Calculated properties

1. Na₂O₇P₂Pd [C2/c], (100) slab: r²SCAN+rVV10 (remark: about 2.0 eV more on a face of like energy) semi-local DFT electron affinity (EA) 3.49 eV, ionization potential (semilocal DFT) 5.50 eV
2. BaO₃Si [C2/c], (101̄) slab: DFT (r2SCAN) semi-local DFT electron affinity (EA) 1.39 eV, ionization potential (semilocal DFT) 6.59 eV
3. AgScTe₂ [P4̄2₁m], (001) slab: r²SCAN+rVV10 semi-local DFT electron affinity (EA) 4.31 eV, ionization potential (semilocal DFT) 4.86 eV
4. orthorhombic BaSi₂ [Pnma], (001) slab: DFT (r2SCAN) (remark: about 1.1 eV more on a face of like energy) semi-local DFT electron affinity (EA) 2.06 eV, ionization potential (semilocal DFT) 3.07 eV; vs experiment: BaSi2 (Pnma): electron affinity = 3.2 eV (film)
5. ordered Bi₂Te₁.₅Se₁.₅ [Cm], (100) slab: r²SCAN+rVV10 (remark: from the mean of two unlike faces) semi-local DFT electron affinity (EA) 4.78 eV, ionization potential (semilocal DFT) 5.13 eV
6. AgBiO₈W₂ [C2/m], (110) slab: r²SCAN+rVV10 semi-local DFT electron affinity (EA) 3.75 eV, ionization potential (semilocal DFT) 6.65 eV
7. chalcopyrite P₂SiZn [I4̄2d], (110) slab: DFT (r2SCAN) semi-local DFT electron affinity (EA) 4.07 eV, ionization potential (semilocal DFT) 5.62 eV
8. Bi₅KNb₄O₁₈ [Cm], (010) slab: r²SCAN+rVV10 (remark: from the mean of two faces 2.6 eV apart) semi-local DFT electron affinity (EA) 2.72 eV, ionization potential (semilocal DFT) 5.83 eV
9. Sm3ErO6 [R-3], (21-34) surface: DFT (r2SCAN) (remark: about 0.3 eV less on a face of like energy; 4f levels left out) semi-local DFT electron affinity (EA) 0.57 eV, ionization potential (semilocal DFT) 5.16 eV
10. ordered InSb₀.₅P₀.₅ [I4̄2d], (110) slab: r²SCAN+rVV10 semi-local DFT electron affinity (EA) 4.50 eV, ionization potential (semilocal DFT) 4.98 eV
11. MgGeP2 [I-42d], (110) surface: r²SCAN+rVV10 semi-local DFT electron affinity (EA) 3.87 eV, ionization potential (semilocal DFT) 5.52 eV
12. 2H delafossite AlCuO₂, (101̄0) slab: r²SCAN+rVV10 semi-local DFT electron affinity (EA) 3.02 eV, ionization potential (semilocal DFT) 5.30 eV
13. Cs2Hg2NiBr8 [C2/m], (11-1) surface: r²SCAN+rVV10 (remark: about 0.6 eV less on a face of like energy) semi-local DFT electron affinity (EA) 4.32 eV, ionization potential (semilocal DFT) 5.28 eV
14. GeNd₂O₅ [P2₁/c], (100) slab: DFT (r2SCAN) (remark: about 0.6 eV more on a face of like energy; 4f levels left out) semi-local DFT electron affinity (EA) 1.36 eV, ionization potential (semilocal DFT) 6.00 eV
15. In₄O₁₂Sn₃ [P1̄], (112) slab: r²SCAN+rVV10 semi-local DFT electron affinity (EA) 5.62 eV, ionization potential (semilocal DFT) 7.44 eV
16. BaGeO₄Pb [P2₁2₁2₁], (010) slab: DFT (r2SCAN) (remark: about 0.8 eV less on a face of like energy) semi-local DFT electron affinity (EA) 2.50 eV, ionization potential (semilocal DFT) 6.50 eV
17. CdI₃Tl [Pnma], (001) slab: r²SCAN+rVV10 semi-local DFT electron affinity (EA) 3.61 eV, ionization potential (semilocal DFT) 6.03 eV
18. ordered BeGeAs₀.₅P₁.₅ [C2], (111̄) slab: r²SCAN+rVV10 (remark: about 0.3 eV less on a face of like energy) semi-local DFT electron affinity (EA) 4.43 eV, ionization potential (semilocal DFT) 5.42 eV
19. KLaTe₂ [R3̄m], (101̄4) slab: r²SCAN+rVV10 semi-local DFT electron affinity (EA) 3.07 eV, ionization potential (semilocal DFT) 4.87 eV
20. Ba₂CdS₃ [Pnma], (001) slab: r²SCAN+rVV10 (remark: from the mean of two faces 1.1 eV apart) semi-local DFT electron affinity (EA) 2.45 eV, ionization potential (semilocal DFT) 5.01 eV
21. BaC₂Ca₂F₂O₆ [Cmcm], (110) slab: r²SCAN+rVV10 (remark: about 1.7 eV more on a face of like energy) semi-local DFT electron affinity (EA) 0.03 eV, ionization potential (semilocal DFT) 5.42 eV
22. O₇P₂Pb₂ [P1̄], (001) slab: DFT (r2SCAN) semi-local DFT electron affinity (EA) 2.24 eV, ionization potential (semilocal DFT) 6.35 eV
23. BrNZn₂ [Pnma], (011) slab: r²SCAN+rVV10 semi-local DFT electron affinity (EA) 4.36 eV, ionization potential (semilocal DFT) 6.91 eV
24. zinc-blende TeZn, (110) slab: r²SCAN+rVV10 semi-local DFT electron affinity (EA) 3.38 eV, ionization potential (semilocal DFT) 5.32 eV; vs experiment: ionisation energy = 5.75 eV ((110) face); TeZn (F-43m): electron affinity = 3.53 eV